ZnTe (P6₄22) by AFQMC on cohesion (with the RPA's size correction) => E_coh (AFQMC) 2.336 eV atom⁻¹, fraction of the cohesive energy due to electron correlation 53 %; vs lab value: ZnTe (F-43m): cohesive energy 2.28 eV per atom (printed per chemical bond, four bonds per atom pair)
SrCaCl₂F₂ (P4/nmm) by r2SCAN+rVV10 => average volume per atom 18.1 Å^3/atom
Li₅TiAs₃ (C2/c), (100) surface plane by r2SCAN => specific surface energy 0.44 J/m²
Nb4Fe3 (P6/mmm) by r2SCAN => compression modulus 164 GPa
AgCrS2 (R3m) by r2SCAN => net magnetization 0.00 μ_B/atom
NaSb₃O₄I₂ (Amm2) by r2SCAN => formation energy from the elements -1.25 eV atom⁻¹
MgRuSn₄ (I4/mcm) by r2SCAN+rVV10 => average volume per atom 21.4 Å^3/atom; vs lab value: volume 21.21 Å³/atom (diffraction)
La₃GdO (Pm3̄m) by r2SCAN linear response => θ_CW (linear response) -111 K